First-principles data

wurtzite BAs [P63mc, hexagonal] by GFN1-xTB (tight binding) => mean atomic volume 13 Å³ per atom [measured: BAs (F-43m): volume = 13.63 Å³/atom (diffraction)]
LaOs4Sb12 [Im-3], at 6 GPa by r2SCAN => mean atomic volume 23 Å³ per atom